DFT results

At the HSE level, SrZn₇O₈ [P3m1] (remark: doubtful: it includes the strain energy of another functional's geometry) shows a ΔE_f of -1.65 eV/atom.
At the HSE06+D3 level, In₇GaTe₃Se₅ [P3m1] shows a cell volume per atom of 31.8 A^3/atom.
At the r²SCAN level, Ca₂NbN₃ [C2/c] ((010) biaxial strain, ε = -3%) shows a calculated minimum direct energy gap of 2.646 eV.
At the GGA-PBEsol level, Ta₅NbC₃ [P31m] shows a stiffness matrix element C33 of 514.0 GPa, a stiffness matrix element C44 of 129.4 GPa, a ν_H of 0.272, a longitudinal wave velocity of the polycrystalline aggregate of 5.726 km/s, an isotropic aggregate V_S of 3.206 km/s and a Debye temperature from elastic wave velocities of 444.6 K.
At the MS2 level, Pb₃SnS₂Se₂ [Pmm2] (remark: doubtful: it includes the strain energy of another functional's geometry) shows a ΔE_f of -0.48 eV/atom.
According to HSE, Ba₃Sc₂Cr₂As₂O₅ [I4/mmm] has a net spin moment of 0.00 μB per atom.
At the r2SCAN+D3(BJ) level, AuFeFBr₃ [P1] (remark: doubtful) shows a m_h* (harmonic average over directions) of 0.773 mₑ.
At the GGA-PBEsol level, HfZr₃Mo₂Si₄ [Amm2] shows a D(E) averaged from about 0.4 eV below to about 0.4 eV above E_F of 0.398 states/eV per atom.
When CS2 (Cmce) at ambient pressure is measured, the highest zone-centre phonon is 1530 cm⁻¹ (ATR infrared). At the rVV10 level, carbon disulfide [P4₂/mnm] (pressure: 0.5 GPa) (remark: without LO-TO splitting) shows a maximum zone-center phonon frequency (no LO-TO splitting) of 1477 1/cm.
According to EV93, Sr₃CuPtO₆ [C2/c] has a highest spin moment of any atom of 0.560 Bohr magnetons.
According to GGA-PBEsol, Ba₂IrCuAl₄ [Amm2] has a D(E) averaged from about 0.2 eV below to about 0.2 eV above E_F of 0.578 states/eV per atom.
According to AM05, MgSc₂O₄ [Cmce] (remark: doubtful) has a m_h* (harmonic average over directions) of 2.101 mₑ.
According to HSE12s, Hf₂NiSi₂ [C2/m] ((001) biaxial strain, ε = +1.2%) has a calculated band gap E_g of 0.00 eV.
Measurements on unstrained VC0.5 (alloy, orthorhombic, Pbcn) find a band gap of 0 eV (a metal, no gap). At the AM05 level, CV₂ [P3̄m1] ((112̄0) biaxial strain, ε = -1%) shows a calculated band gap E_g of 0.00 eV.
At the GGA-PBEsol level, CeIrAl₄Ga₂ [P4/mmm] shows a cell volume per atom of 18.0 A^3/atom.
According to r²SCAN, TiFe2AlO6 [P4/mmm] has a D(E) averaged from about 0.2 eV below to about 0.2 eV above E_F of 0.530 states/eV per atom, a spin polarization near E_F of 27.69 % and a highest spin moment of any atom of 3.041 Bohr magnetons.
At the DD-r2SCANH level, C5H5N3S [P-1] shows a calculated minimum direct energy gap of 4.488 eV.
At the MACE-MPA-0 (machine-learned potential) level, MgMnPt2N [P4/mmm] (remark: not the ground state; without LO-TO splitting) shows a maximum zone-center phonon frequency (no LO-TO splitting) of 553 1/cm.
At the rVV10 level, C14H14N4S6 [P-1] shows a cell volume per atom of 11.5 A^3/atom.
According to r²SCAN, Y₂CoWO₆ [R3̄] (ferromagnetic) has a cell volume per atom of 11.6 A^3/atom.
In experiments on FeGe2 (I4/mcm), the ordered moment is 1 μB (for Fe, 4.2 K, approximate). At the MS0 level, FeGe2 [P4/mmm] (spins ferromagnetic) shows a D(E) averaged from about 0.4 eV below to about 0.4 eV above E_F of 0.371 states/eV per atom, a spin polarization near E_F of -15.97 % and a highest spin moment of any atom of 1.885 Bohr magnetons.
According to SCAN+rVV10, Pt₂CoAl₃ [P4/mmm] has a cell volume per atom of 12.9 A^3/atom.
According to MACE-MPA-0 (machine-learned potential), ScPd2Ga4 [R-3m] has a min. optical phonon freq. at Γ (imag. as negative) of 68.15 1/cm.
At the LAK level, ScCu4As2 [P42/mnm] (remark: doubtful: it includes the strain energy of another functional's geometry) shows a ΔE_f of -0.35 eV/atom.